Simulation summary

We ran DFT (PBEsol) on K2SrPb2Se4 in C2/m and found that its electron effective mass m* is 0.27 m0. When hexagonal La2Pd2GeAs in P-6m2, #187 is calculated with PET-OMAD-S (machine-learned potential), the volume is 21.9 Å^3/atom. When AlBAs2 in R3m (at 15 GPa) is calculated with CHGNet 0.3.0 (machine-learned potential), the volume is 15.9 Å^3/atom. When tetragonal ZrRuIr6 in P4/mmm, #123 is calculated with MACE-MPA-0 (machine-learned potential), the Hill shear modulus is 179.5 GPa, the isotropic Young's modulus in the Voigt–Reuss–Hill (VRH) scheme is 453.9 GPa, the C11 is 565.7 GPa, the C12 is 161.7 GPa, the C13 is 228.7 GPa and the C33 is 520.8 GPa. When Sr4SSe3 in Pmmm (on the lattice of Ba4SSe3) is calculated with DD-r2SCANH, the theoretical band gap is 4.12 eV. When ReAlSn in P4/nmm is calculated with DFT (PBEsol), the Hill shear modulus is 110.0 GPa, the isotropic Young's modulus in the Voigt–Reuss–Hill (VRH) scheme is 270.3 GPa, the C11 is 286.6 GPa, the C12 is 119.2 GPa, the C13 is 113.3 GPa and the C33 is 235.4 GPa. When tetragonal YGa2AlN4 in I-4, #82 is calculated with DFT (PBEsol) (remark: without LO-TO splitting), the highest phonon wavenumber at q = 0 (without LO–TO splitting) is 640 cm⁻¹. We ran PET-OMat-S (machine-learned potential) on rhombohedral ordered In0.4Sc0.4Al0.2N in R3m, #160 (remark: without LO-TO splitting) and found that its highest phonon wavenumber at q = 0 (without LO–TO splitting) is 642 cm⁻¹. When trigonal Mo2W7 in P-3m1, #164 (fixed Ti2W7 cell) is calculated with DFT-LDA, the density of states within about 0.2 eV of the Fermi energy is 0.512 states/eV per atom. When SiGe in Amm2 (+1.5% shear strain between [100] and [001]) is calculated with GFN1-xTB (tight binding) (remark: without LO-TO splitting), the highest phonon wavenumber at q = 0 (without LO–TO splitting) is 431 cm⁻¹. Experiment gives Si0.5Ge0.5 (diamond-type random alloy, Fd-3m) a highest zone-centre phonon of 490 cm⁻¹ (film, 300 K, Raman scattering). We ran GAM on tetragonal ScCuS2 in P-421m, #113 and found that its volume is 18.5 Å^3/atom. Experiment gives ScCuS2 (P3m1) a volume of 18.40 Å³/atom (diffraction). We ran DFT (r2SCAN) on quaternary Heusler MnCoNiSn in F-43m (+0.5% biaxial strain in the (001) plane) and found that its density of states within about 0.2 eV of the Fermi energy is 0.236 states/eV per atom, its average vF is 7.444 10⁵ m/s, its spin polarisation near the Fermi level is 30.99 %, its maximum site-projected spin moment is 3.881 Bohr magnetons, its strain-induced change in total energy is 0.391 meV per atom and its average of the two in-plane principal stresses (tension taken as positive) is 0.985 GPa. We ran PET-OMat-S (machine-learned potential) on hexagonal triiron nitride in P6322, #182 and found that its volume is 10.1 Å^3/atom. In the lab, Fe3N (P6322) shows a volume of 10.58 Å³/atom (diffraction). We ran PET-OMat-S (machine-learned potential) on monoclinic HgTl2PbBr4 in C2/m, #12 ((010) biaxial strain, ε = -1.5%) and found that its volume is 36.5 Å^3/atom. When tetragonal TiAu in P4/mmm, #123 is calculated with DFT (PBEsol), the density of states within about 0.2 eV of the Fermi energy is 1.186 states/eV per atom, the average vF is 4.351 10⁵ m/s, the unscreened plasma energy averaged over polarisation directions is 6.618 eV, the unscreened plasma energy in the basal plane is 6.991 eV, the c-axis Drude plasma frequency is 5.802 eV and the mean ρ0 × λ over crystal directions is 5.642 10⁻¹⁶ Ω m². When MgZrGa2 in P4/mmm is calculated with DFT (PBEsol), the C13 is 61.60 GPa, the C33 is 184.3 GPa, the C44 is 67.54 GPa, the Poisson's ratio νH in the Hill approximation is 0.221, the longitudinal wave velocity of the polycrystalline aggregate is 5.447 km s⁻¹ and the polycrystalline shear wave velocity is 3.259 km s⁻¹.